Calculated properties

With HSE06, we obtain for a Hg-for-Al substitution (site 1 of 2) in tetragonal Al2NbTi (space group I-4m2) (substituted fraction x = 1/18) a near-Fermi-level density of states (DOS, window half-width ≈ 0.4 eV) of 0.464 states/eV per atom.

Calculations on monoclinic CoGaOs3 (space group Cm) with PBEsol yield a mean atomic volume of 13.2 Å^3/atom.

With PBEsol, we obtain for rhombohedral C7Si5Ti2 (space group R3m) a calculated largest spacing between adjacent energy levels near the Fermi level of 1.073 eV and a calculated HOMO-LUMO gap of 1.073 eV.

Calculations on the (100) surface of Sr2CoWO6 (space group I4/m) (8.3 Å film) with r2SCAN+rVV10 (remark: not the ground state) yield a near-Fermi-level density of states (DOS, window half-width ≈ 0.2 eV) of 0.184 states/eV per atom, a spin polarisation near the Fermi level of -100 % and a highest spin magnetic moment among all atomic sites of 2.468 μ_B.

Calculations on a Bi-for-Cd substitution in stannite copper cadmium germanium selenide (space group I-42m) (substituted fraction x = 1/5) with r²SCAN yield a lattice parameter a of 5.861 angstrom, a unit-cell parameter c of 10.93 angstrom, an average distance from the dopant site to its 4 nearest neighbors of 2.849 angstrom and a volume change per atom of 1.669 %.

With HSE06, we obtain for a Sn-for-Al substitution in orthorhombic AlGaNiRu (space group Pmmm) (substituted fraction x = 1/8) a substitutional energy of 2.16 eV.

Calculations on a (11-20) slab of trigonal Au2CoCuSn4 (space group P3m1) (d_slab = 10.3 Å) with r²SCAN yield a workfunction of 4.53 eV.

Calculations on the (0001) surface of NiCu8Ga6 (space group R-3) (9.9 Å film) with HSEsol yield a calculated energy gap of 0.00 eV.

With PBEsol, we obtain for monoclinic Ge2PbSiSn4 (space group Cm) a near-Fermi-level density of states (DOS, window half-width ≈ 0.4 eV) of 0.115 states/eV per atom and a ΔH_mix relative to Sn2GeSi (R-3m) and Sn2GePb (R-3m) of 0.424 meV per atom.

With PBEsol, we obtain for a neutral Mo-on-Al antisite (4-fold site) in MoCu2Al6 (space group P-3m1) (36-atom cell) (remark: doubtful: the cell's symmetry or starting geometry may have kept it from a lower structure) a near-Fermi-level density of states (DOS, window half-width ≈ 0.4 eV) of 0.467 states/eV per atom.

Calculations on the neutral B interstitial in hexagonal GaNNb2 (space group P63/mmc) (32-atom supercell) with HSE06 yield a near-Fermi-level density of states (DOS, window half-width ≈ 0.4 eV) of 0.358 states/eV per atom.

Calculations on a (1 0 0) slab of tetragonal Ni6RhW (space group I4/mmm) (d_slab = 7.3 Å) with HISS (remark: doubtful: it includes the strain energy of another functional's geometry) yield a surface energy γ of 1.82 J/m2.

Calculations on a Hg-for-Ag substitution in tetragonal AgFRaS (space group P4/nmm) (substituted fraction x = 1/8) with HSE06 yield a calculated largest spacing between adjacent energy levels near the Fermi level of 0.943 eV, a calculated HOMO-LUMO gap of 0.364 eV, a M_tot per cell of 1 μ_B and a highest spin magnetic moment among all atomic sites of 0.239 μ_B.

Calculations on rhombohedral GaRh2Sc4 (space group R-3m) with LDA yield a near-Fermi-level density of states (DOS, window half-width ≈ 0.4 eV) of 0.683 states/eV per atom.

Calculations on a (0 0 1) slab of monoclinic Al6AuPd5 (space group P2/m) (d_slab = 19.5 Å) with r²SCAN yield a workfunction of 4.81 eV.

With PBEsol, we obtain for a (0 0 1) slab of triclinic Hf3Lu4O12 (space group P-1) (d_slab = 12.4 Å) a calculated minimum direct energy gap of 3.258 eV.

With r2SCANh, we obtain for chalcopyrite AgAlSe2 (space group I-42d) a calculated largest spacing between adjacent energy levels near the Fermi level of 2.413 eV and a calculated HOMO-LUMO gap of 2.413 eV. Measurements on it find a band gap of 2.7 eV (powder, diffuse reflectance).

With HSE06, we obtain for the (10-10) surface of IrRh2NiAl4 (space group R-3m) (6.0 Å film) (remark: doubtful: it includes the strain energy of another functional's geometry) a surface energy γ of 2.12 J/m2.

Calculations on cubic AlInScY (space group F-43m) with v2-sregTM yield a calculated energy gap of 0.00 eV.

With PBEsol, we obtain for a Sn-for-Ga substitution in trigonal CuGa2Zr6 (space group P31m) (substituted fraction x = 1/12) a near-Fermi-level density of states (DOS, window half-width ≈ 0.4 eV) of 1.113 states/eV per atom.

With r²SCAN, we obtain for the (001) surface of CoNi2Sn4 (space group C2/m) (10.0 Å film) a surface energy γ of 0.91 J/m2.

Calculations on the neutral O interstitial in tetragonal AuNiZn6 (space group P4/mmm) (pure-element reservoirs, 32-atom supercell) with PBEsol (remark: doubtful: the cell's symmetry or starting geometry may have kept it from a lower structure) yield a ΔE_f of 0.41 eV.

Calculations on a (10-10) slab of hexagonal Ag3MgZn3 (space group P63/m) (d_slab = 13.0 Å) with optPBE-vdW yield a near-Fermi-level density of states (DOS, window half-width ≈ 0.2 eV) of 0.308 states/eV per atom.

Calculations on BaSrZrMnO6 (space group F-43m) with mBJ (remark: not the ground state; doubtful) yield a m_h* (harmonic average over directions) of 1.387 mₑ.

Calculations on Sb substituting for Si (5-fold site) in CaCu4Si3 (space group P4/mmm) (1 in 12) with r²SCAN yield a near-Fermi-level density of states (DOS, window half-width ≈ 0.4 eV) of 0.325 states/eV per atom.

With PBEsol+DMFT, we obtain for a (0 0 1) slab of orthorhombic MnTa2W (space group Pmma) (d_slab = 8.8 Å) a calculated energy gap of 0.00 eV.

Calculations on orthorhombic CoGe3NiPd2Zr2 (space group Amm2) with HSE12s (remark: doubtful: the cell and its end members may not have kept one structure) yield a ΔH_mix relative to Zr2CoPd3Ge3 (Amm2) and Zr2CoNi3Ge3 (Amm2) of 20.32 meV per atom.

With MACE-MPA-0 (machine-learned potential), we obtain for a (0 1 0) slab of monoclinic Au4Ba3Cu2 (space group C2/m) (d_slab = 4.6 Å) a surface energy γ of 0.59 J/m2.

Calculations on a Cu-for-Pd substitution in tetragonal Ge3PdSr (space group I4mm) (substituted fraction x = 1/5) with HSE12s yield a near-Fermi-level density of states (DOS, window half-width ≈ 0.4 eV) of 0.275 states/eV per atom.

With r²SCAN, we obtain for CuAlTe2 (space group P3m1) a Hill-averaged shear modulus G_H of 21.99 GPa, a Young's modulus (Voigt–Reuss–Hill average) of 57.82 GPa, a stiffness matrix element C11 of 83.79 GPa, a stiffness matrix element C12 of 43.70 GPa, a stiffness matrix element C13 of 26.05 GPa and a stiffness matrix element C33 of 109.3 GPa.

Calculations on a (11-20) slab of mitrofanovite Pt3Te4 (d_slab = 4.0 Å) with PET-MAD-S 1.6 (machine-learned potential) yield a surface energy γ of 0.70 J/m2.

Calculations on a Sb-for-Pb substitution in monoclinic MgO6Pb2Ru (space group C2/m) (substituted fraction x = 1/6) with r2SCAN+rVV10 yield a near-Fermi-level density of states (DOS, window half-width ≈ 0.4 eV) of 0.197 states/eV per atom, a spin polarisation near the Fermi level of 78.41 %, a M_tot per cell of 7 μ_B and a highest spin magnetic moment among all atomic sites of 1.487 μ_B.